First-principles data

1. K2NaBi in F-43m: r2SCAN meta-GGA volume 35 Å3/atom
2. Pd₂Au in I4/mmm: HSE12 volume 16 Å3/atom
3. MnNiGa in P6₃/mmc: r2SCAN meta-GGA volume 13 Å3/atom
4. HfWTi₂C₄ in R3m: HSE06 hybrid DFT volume 11 Å3/atom
5. SrAgBi in I4₁md, at 1 GPa: WC volume 30 Å3/atom; vs experiment: SrAgBi (P63/mmc) at ambient pressure: volume 29.10 Å³/atom (diffraction)
6. TiNbC in R3m: PET-OMAD-S (machine-learned potential) volume 13 Å3/atom
7. Sn₂Cd₃STe₄ in R3m: GGA-PBEsol volume 34 Å3/atom
8. hexagonal ZnTe in P6₃mc, +2.4% biaxial strain in the (0001) plane: GGA-PBEsol volume 29 Å3/atom; vs experiment: unstrained ZnTe (P63mc): volume 27.59 Å³/atom (diffraction)